crystal  symmetry  system  theory  remark  result  expt.
MgNi2Cu3  P6/mmm  -  PET-OMat-S (machine-learned potential)  without LO-TO splitting  highest zone-center phonon 350 cm-1  -
MoW3O12  P4  -  HSE  -  calculated band gap 1.56 eV  -
Ni2GeO4  Fd-3m  -1% equibiaxial strain in (001)  rigid-ion Morse (force field)  without LO-TO splitting  highest zone-center phonon 902 cm-1  -
MoRu3Al2  P4/mmm  -  GGA-PBEsol  -  density of states within about 0.4 eV of the Fermi level 0.646 states/eV per atom; highest zone-centre vibration of the computed cell 357.1 cm⁻¹  -
Ca3Ag2Al  P4/mmm  -  AM05  -  density of states within about 0.2 eV of the Fermi level 0.656 states/eV per atom  -
K2SnBrI3  Immm  -  GW (G0W0 from HSE06)  -  calculated band gap 1.99 eV  -
Cd2Fe3Si  R-3m  +0.8% equibiaxial strain in (0001)  GGA-PBEsol  -  magnetic moment 0.97 μB/atom  -
SiSe2  Fdd2  -  MACE-MPA-0 (machine-learned potential)  -  volume 31.1 Å³/atom  SiSe2 (Ibam): volume 28.28 Å³/atom (diffraction)
ordered Ga0.5Al0.5O  R-3m  +2.4% [1-100] uniaxial strain, lateral dimensions fixed  GGA-PBEsol  -  density of states within about 0.2 eV of the Fermi level 0.034 states/eV per atom; energy relative to the unstrained cell 5.814 meV/atom; uniaxial stress, positive in tension 7.214 GPa  -
VMoN  P4/nmm  -  optB88-vdW  -  formation energy -0.78 eV/atom  -
BeZn4S4Te  R3m  -2.4% [11-20] uniaxial strain  r²SCAN  -  volume 20.0 Å³/atom  -
MgSiPSb  I2_12_12_1  -  BEEF-vdW  -  calculated band gap 0.86 eV  -
Ba2FeInO6  Fm-3m  -  PBEsol+DMFT  not the ground state  largest lasting moment of a d shell in the paramagnet 2.972 μB; largest instantaneous moment of a d shell 3.224 μB  -
InGaBP3  P3m1  +0.5% equibiaxial strain in (0001)  GGA-PBEsol  -  volume 18.9 Å³/atom  -
GaPSSe3  P1  -  GGA-PBEsol  -  bulk modulus 22 GPa  -
KInMoWO8  P3m1  -  r²SCAN  -  mean electronic relative permittivity 2.884; long-wavelength refractive index (mean over directions) 1.698; birefringence (extraordinary less ordinary index) -0.046  -
MgCr2O5  Cmcm  -  PBEsol+U  -  calculated band gap 0.00 eV  -
CrNi2  Cmcm  at the lattice parameters of WNi2  r²SCAN  without LO-TO splitting  highest zone-center phonon 224 cm-1  -
C15 ZrCo2  -  +1.6% [001] uniaxial strain  HISS  -  calculated band gap 0.00 eV  -
Fe4BiAs  Imma  -  PET-OMat-S (machine-learned potential)  -  bulk modulus 50 GPa  -
Ag2CuSiS4  I-4  -  DFT-LDA  -  volume 18.9 Å³/atom  -
CaZnSi3  I4mm  -  r²SCAN  doubtful  Drude plasma energy (along c) 2.565 eV; resistivity times mean free path, ρλ (along c) 55.85 10⁻¹⁶ Ω m²  -
BaSrLa2Pt8  Immm  -  HSE  -  formation energy -0.97 eV/atom  -
InGaSe3  P2_1/m  -  DFT-LDA  -  electron effective mass 0.11 m_e  -
CsK2InCl6  R-3  -  BLYP  doubtful  hole mass (harmonic mean over directions) 4.996 m_e  -
ZnO  -  -  PET-OMAD-S+D3(BJ) (machine-learned potential)  without LO-TO splitting  highest zone-center phonon 539 cm-1  highest zone-centre phonon 552 cm⁻¹ (the silent B1 mode, at 10 K, by inelastic neutron scattering, on a single crystal)
NaCl-type GaN  -  +4.5% equibiaxial strain in (110)  HISS  -  calculated smallest direct gap 4.063 eV; energy relative to the unstrained cell 67.31 meV/atom; mean in-plane stress, positive in tension 24.47 GPa  unstrained GaN (P63mc): band gap 3.4 eV (bulk)
Ta3AlC2  P63/mmc  at 4 GPa  r²SCAN  without LO-TO splitting  highest zone-center phonon 713 cm-1  -
Ba2ScO3F  P4/nmm  -  r²SCAN  -  hole mass (harmonic mean over directions) 2.048 m_e  -
HfMo2Si2C5  P3m1  -  r2SCAN+SOC  -  density of states within about 0.2 eV of the Fermi level 0.348 states/eV per atom  -
KAsF4  C2  -0.75% equibiaxial strain in (001)  GGA-PBEsol  -  static dielectric constant 7.2  -
YLuO3  Pnma  -  r²SCAN  -  longest distance from Y to its first shell of neighbours 2.618 Å  -